First-principles data

Task: estimate the DFT-PBEsol result for kesterite MgCu2SnSe4.
Answer: volume per atom 23.6 Å^3/atom

Q: What does DFT-PBEsol give for lanthanum monogermanide (LaGe) (F-43m)?
A: The volume per atom is 37.8 Å^3/atom.
Measurements on LaGe (Cmcm) find a volume of 26.46 Å³/atom (diffraction).

Task: estimate the DFT-PBEsol result for Ni7Si (Fm-3m).
Answer: volume per atom 10.4 Å^3/atom

Q: What does SevenNet-l3i5 (machine-learned potential) give for Zn3CdHgSeTe4 (Pm) (+1.5% uniaxial strain along [010])?
A: The volume per atom is 31.3 Å^3/atom.

Task: estimate the DFT (LDA) result for Ga2STe2 (Imm2).
Answer: volume per atom 26.8 Å^3/atom

Task: estimate the DFT-r2SCAN result for lanthanum bismuthide (LaBi) (P4/mmm) (at 3 GPa).
Answer: volume per atom 30.8 Å^3/atom

Task: estimate the SevenNet-0 (machine-learned potential) result for LiO2Cl (Cmcm) (remark: doubtful: it relaxed to a cell whose proportions differ from the given one's by over 8%).
Answer: volume per atom 16.2 Å^3/atom
As measured, LiO2Cl (P42/ncm) has a volume of 14.35 Å³/atom (293 K, diffraction).

Q: What does DFT (LDA) give for zincblende iridium mononitride?
A: The volume per atom is 11.7 Å^3/atom.

Q: What does r2SCAN+rVV10 give for SiS3 (P21/m) (at 1.5 GPa)?
A: The volume per atom is 17.5 Å^3/atom.

Q: What does SevenNet-0 (machine-learned potential) give for UCo2Ni2In (Imm2)?
A: The volume per atom is 14.1 Å^3/atom.

Task: estimate the DFT-PBEsol result for InGaSe2 (Imma).
Answer: volume per atom 22.4 Å^3/atom

Q: What does DFT-PBEsol give for La3CuPbS7 (P63)?
A: The volume per atom is 22.8 Å^3/atom.